First-principles data

Sr2MnCrO6 (space group Cmc21)
functional: r2SCAN+U
D_calc: 5.33 g/cm3
energy relative to competing phases: 21 meV atom⁻¹

Ni4PtAu (space group P4/mmm)
functional: r2SCAN
D_calc: 13.74 g/cm3
energy relative to competing phases: 91 meV atom⁻¹
cohesive energy (E_coh): 4.59 eV atom⁻¹
DOS(E_F): 0.82 per eV per atom

RbBeAuS2 (space group Cmme)
functional: HSEsol
theoretical E_gap: 1.93 eV

CoICl (space group Cc)
functional: r2SCAN+U+rVV10
V/N: 30.6 Å³/atom

AgF (space group R-3m)
functional: r2SCAN
D_calc: 7.34 g/cm3
cohesive energy (E_coh): 3.02 eV atom⁻¹
DOS(E_F): 0.034 per eV per atom
experimental value: AgF (Fm-3m): cohesive energy 136 kcal/mol (six-coordinate structure); AgF (rock salt (B1), Fm-3m): density 7.076 g/cm³

ThCo (space group Cmcm)
functional: r2SCAN
V/N: 20.4 Å³/atom
experimental value: volume 21.16 Å³/atom (diffraction)

Li3Cu2O4 (space group C2/m)
functional: r2SCAN
remark: the magnetic order is undecided
largest atomic magnetic moment: 0.36 μ_B
unsigned degree of spin polarisation at E_F: 100 %

TaNiOs2 (space group P4/mmm)
functional: r2SCAN
D_calc: 18.39 g/cm3
cohesive energy (E_coh): 7.44 eV atom⁻¹
DOS(E_F): 0.71 per eV per atom